Computed values

formula  space group  case  functional  remark  result  experimental value
tetragonal Ba3CaS4  P4/mmm  -  DFT-r2SCAN  -  arithmetic mean of the Voigt and Reuss shear moduli 27.66 GPa; Young's modulus (Voigt–Reuss–Hill average) 69.31 GPa; elastic constant C11 81.29 GPa; elastic constant C12 40.43 GPa; elastic constant C13 18.40 GPa  -
ZnAl2Se4  R-3m  +1% biaxial strain in the (0001) plane  MACE-MPA-0+D3(BJ) (machine-learned potential)  -  cell volume per atom 23.6 Å³/atom  unstrained ZnAl2Se4 (I-4): volume 23.58 Å³/atom (diffraction)
tetragonal HfFeNi6  P4/mmm  +2% uniaxial strain along [001]  DFT-PBEsol  -  a-axis length 5.062 Å; c-axis lattice parameter 3.624 Å; crystal density 10.49 g cm⁻³; average nearest-neighbor distance 2.475 Å; shortest Hf–neighbor distance in the first coordination shell 2.531 Å; longest center-to-vertex distance in the Hf coordination polyhedron 2.599 Å  -
trigonal NaLiZnSe2  P3m1  -  SevenNet-0+D3(BJ) (machine-learned potential)  -  formation energy per atom -1.03 eV per atom  -
hexagonal Y2TiPd6  P6/mmm  -  PBEsol+DMFT  -  maximum long-time d-shell magnetic moment in the paramagnetic phase 0.520 Bohr magnetons; maximum instantaneous local moment of a d shell 1.717 Bohr magnetons; effective mass enhancement 1.232  -
tetragonal FeRh4ZnIn2  P4/mmm  -  DFT-HSE06  doubtful: it includes the strain energy of another functional's geometry  formation energy per atom -0.63 eV per atom  -
orthorhombic Mn3Fe3PdNi  Cmcm  at 4.5 GPa  MS-B86bl  -  near-Fermi-level density of states (DOS, window half-width ≈ 0.4 eV) 0.743 states/eV per atom; spin polarisation near the Fermi level 32.31 %; maximum spin magnetic moment on a single atom 3.274 Bohr magnetons  -
orthorhombic Pb2ZnHgTe4  Cmmm  -  vdW-DF-C09  doubtful: it includes the strain energy of another functional's geometry  formation energy per atom -0.19 eV per atom  -
rock-salt cadmium(II) oxide  -  +0.75% uniaxial strain along [001]  PET-OMAD-S (machine-learned potential)  -  lowest zone-center optical phonon frequency (negative if imaginary) 243.1 cm^-1  -
tetragonal MgPd5Sn  P4/mmm  -  DFT-HSE06  -  cell volume per atom 16.9 Å³/atom  -
rhombohedral B5N2PAs2  R3m  -  MACE-MPA-0 (machine-learned potential)  -  elastic constant C11 54.51 GPa; elastic constant C12 340.1 GPa; elastic constant C13 114.4 GPa; elastic constant C33 483.4 GPa; elastic constant C44 74.64 GPa  -
NiAs-type MgTe  P63/mmc  +1% uniaxial strain along [1-100], other dimensions held  HLE17  -  effective mass of electrons 0.31 mₑ  -
hexagonal Mg3Zn4Si2  P-62m  -  DFT-HSE06  -  calculated E_gap 0.00 eV  -
tetragonal CrFe2Ru  P4mm  -  BEEF-vdW  not the ground state; doubtful: it includes the strain energy of another functional's geometry  formation energy per atom 0.12 eV per atom  -
FeAg3F7  Cmmm  -  SCAN+rVV10  -  magnetic moment 0.36 Bohr magnetons per atom  -
trigonal Ca2PbCl6  P-31c  -  HLE17  -  calculated E_gap 5.22 eV  -